First-principles data

[HSE06 (relaxed in HSE06)] an interstitial O2 molecule in amorphous In-Ga-Zn oxide (In:Ga:Zn = 3:1:1), at a site beside a void where it rests at charge 0 as a triplet O2 molecule, with O bonded to no metal, and O bonded to no metal (remark: a learned potential made the glass; not checked against measurements, and a related check on crystals missed; one site in one model): effective U parameter (correlation energy) = 0.51 eV
[rev-vdW-DF2] fragmentation of surface-bound Co(cyclo[C(CHCH3)CHCHCHCH]) into Co and cyclo[C(CHCH3)CHCHCHCH] adsorbates on silicon-terminated CoSi2(111) (remark: the program warned about an electronic state): dTS(Co-C), breaking bond = 3.07 angstrom, magnitude of the imaginary frequency at the transition state in the rigid-slab approximation = 37 cm-1, net QTAIM charge on the adsorbate in the transition state = -1.18 e, zero-point energy contribution to the forward activation barrier = -0.06 eV
[rev-vdW-DF2] IrSi (iridium silicide) (space group Pnma), (111) surface plane, outer planes as cut: Si/Ir/Ir/Si at depths of 0.0/0.8/1.1/1.9 Å, axes: 5.6 × 3.3 × 6.3 Å (remark: not checked against measurements; the surface reconstructs far from this termination): electron work function = 5.08 eV [experimental value: IrSi (Pnma): work function = 5.08 eV (photoemission in UHV)]
[HSE06] strontium- and titanium-codoped wurtzite AlN, with 12.5% and 12.5% of cation sites occupied, respectively, σ = 0, single SQS configuration, Al36Sr6Ti6N48 (remark: the same calculation in r2SCAN+rVV10 missed its lab check): in-plane optical dielectric constant (perpendicular to c) = 4.83, optical dielectric constant along the c-axis = 5.00
[rev-vdW-DF2] elementary step Ta(CH3O)3* + * → Ta(CH3O)2* + CH3O* on Si-terminated TaSi2(10-12) (remark: this method puts whole depositions too far uphill; the surface itself rearranges): ΔE_rxn (species adsorbed separately) = -0.31 eV
[dielectric-dependent range-separated hybrid r²SCAN] fluorine ad-atom on a single freestanding sheet of 2H-phase MoSe2: maximum stable charge state = 1 e, lowest thermodynamically stable charge state = -1 e
[HSE06 on r²SCAN geometries] amorphous InGaZnO4 (cooled at 270 K/ps), O atom (bonded to 2 In and 1 Zn; 2.89 Å from the defect) at an O vacancy holding two H (charge 0; as two H on metals; the missing O was bonded to 2 In and 2 Ga; nearest metals Ga at 1.8 Å, In at 2.1 Å, Ga at 2.4 Å, In at 2.5 Å and In at 3.6 Å) (remark: such values missed their lab check; a learned potential made the glass): NQCC C_Q for ¹⁷O = 6.20 MHz
[HSE06] α-quartz SiO2 (space group P3221), S_O-V_O associate, μ_tot(q = -1) = 1 μB, μ_tot(q = -2) = 0 μB, q = -1 in a metastable atomic configuration (remark: the same atoms are lower as another defect; it has rearranged away from the named sites): (1−/2−) level relative to the valence band maximum = 6.87 eV, (1−/2−) level's depth below the conduction band minimum = 0.95 eV
[r²SCAN-D4//ωB97X-D3(BJ)] gas-phase dissociation YH(OEt)2 → Y(OEt)2 + H (remark: not checked against measurements): bond dissociation energy at 0 K = 2.79 eV
[r2SCAN] (Mg, Zr)-codoped wurtzite AlN (25% and 25% of cation sites, respectively) with the dopants ordered into continuous columns parallel to c, supercell of Al24Mg12Zr12N48, σij = 0 for all components: static dielectric constant perpendicular to c at fixed strain = 9.76, static dielectric constant along c at fixed strain = 17.07
[B2GP-PLYP-D3(BJ)//ωB97X-D3(BJ)] gaseous 4-NCC6H4NH2, name: 4-aminobenzonitrile (remark: spin-contaminated): IP_vert = 8.49 eV, IP_ad = 8.27 eV
[r²SCAN + a Boltzmann size-effect model] CaNi2P2 (calcium nickel phosphide) (space group I4/mmm), (100)-oriented single crystal, current in the (100) plane at 90° to [010], completely diffuse boundary scattering at the surfaces (remark: not checked against measurements; its bulk resistivity comes from a calculation that missed its lab check): 295 K resistivity of a 5 nm-thick film = 16.7 micro-ohm cm, 295 K resistivity of a 10 nm-thick film = 13.3 micro-ohm cm, 295 K resistivity of a 20 nm-thick film = 11.3 micro-ohm cm
[LDA] Te-doped anatase TiO2 (4 Te replacing Ti per 8 f.u.), single quasirandom P1 supercell at zero stress, a ≤ b along the ideal anatase axes, single-domain state at 0 K with strain held fixed (remark: the same calculation in r2SCAN+rVV10 missed its lab check; the anatase cell is partly reconstructed; functionals give different forms of the anatase cell; the cell is polar, so this may be a frozen ferroelectric's response): lowest eigenvalue of ε(0) = 25.8, middle principal value of the diagonalised static permittivity tensor = 31.0, maximum principal static relative permittivity = 50.1
[r²SCAN+rVV10] Zr(NMe2)4 adsorbed on bare InP(110), coverage 0.68 per nm², intact: length of the shortest adsorbate-to-surface Zr-P bond = 2.87 angstrom, length of the shortest adsorbate-to-surface N-In bond = 2.29 angstrom, maximum adsorption-induced Zr–N bond length change = 0.164 angstrom, maximum adsorption-induced C–N bond length change = 0.024 angstrom
[r2SCAN] amorphous mixed oxide of indium, gallium and zinc in the atomic proportions 2:1:1, O atom (bonded to 2 Ga and 2 Zn at 1.89 to 2.06 Å), undefected host, quenched structure no. 3 (remark: such values missed their lab check; a learned potential made the glass; the sign means little, as η is near 1): NQCC C_Q for ¹⁷O = -2.09 MHz, ηQ = 0.91
[r2SCAN] CaF2 (calcium fluoride) (space group Fm-3m), fluorite, sheared on the (001) plane in the [100] direction, all other stresses relaxed to zero (remark: past the first instability in r2SCAN): strain perpendicular to the slip plane at a shear strain of 24.5% = 1.3 %, strain perpendicular to the slip plane at a shear strain of 28% = 2.0 %, strain perpendicular to the slip plane at a shear strain of 31.5% = 2.9 %, strain perpendicular to the slip plane at a shear strain of 35% = 3.9 %, strain perpendicular to the slip plane at a shear strain of 38.5% = 5.1 %, strain perpendicular to the slip plane at a shear strain of 42% = 6.4 %
[harmonic transition-state theory on optB88-vdW//rev-vdW-DF2] *SiCl2I → *SiClI + *Cl on t-MoSi2(112) (tetragonal phase, Si-terminated) (remark: the same calculation in rev-vdW-DF2 missed its lab check on barriers; the saddle has no imaginary mode on a rigid slab): log10 kf(200 °C) in s⁻¹ = 10.0, log10 kf(300 °C) in s⁻¹ = 10.4, log10 kf(400 °C) in s⁻¹ = 10.7, base-10 logarithm of the per-site reverse rate constant in s⁻¹ at 300 °C and unit coverages = 7.5
[HSE06] normal O site near the interface of an amorphous Al2O3 film on amorphous InGa3Zn2O8, 1.2 Å into the amorphous Al2O3 from interface 1, total charge +1, reaction: O-H → H on another O, sought towards the channel's middle (remark: one path at one site in one model; the products have a lower arrangement; not checked against measurements): reverse reaction barrier = 0.95 eV
[rev-vdW-DF2] reaction HF* + O* → OH* + F* on Al-terminated θ-CuAl2(001) (remark: this method missed its lab check; a lower minimum lies just before the saddle): activation barrier with respect to the separately adsorbed reactants = 0.45 eV
[ωB97M-V/SMD//B3LYP-D4 with no outer waters] [SrF(H2O)7]+ (solvent: water), distorted square antiprismatic, singlet: IAO partial charge of Sr = 1.80 e, fluorine ligand partial charge from intrinsic atomic orbital analysis = -0.87 e, IAO group charge averaged over the water ligands = 0.01 e, IAO partial charge of the most positively charged hydrogen atom = 0.424 e
[optB88-vdW//rev-vdW-DF2] F-transfer step from adsorbed CF2O to the Ru(0001) surface, CF2O* → CFO* + F* (remark: not checked against measurements): ΔE_rxn (species adsorbed separately) = -0.93 eV
[ωB97X-D3(BJ)] gaseous IrF2(OH), name: difluoro(hydroxo)iridium: Ir–F distance (center to ligand) = 1.851 angstrom, distance between Ir and O = 1.860 angstrom, F–Ir–F angle = 164 deg, F–Ir–O interatomic angle = 98 deg
[RPBE] the fcc Cu(111) / fcc Al(111) junction, listed from the bottom up, matched at 9:7 surface cells, strained by up to 0.7%, each crystal's close-packed rows turned from the last one's by 19° (remark: the same calculation in r2SCAN missed its lab check; an idealized interface): Wad of the Cu/Al interface with Cu below = 1.96 J m⁻²
[r²SCAN+rVV10] Na single atom + V_Se(top) in free-standing 1H-WSe2 monolayer, at the site where it settles coming from above (remark: this method missed its lab check): z coordinate relative to the sheet's mid-plane = 2.77 angstrom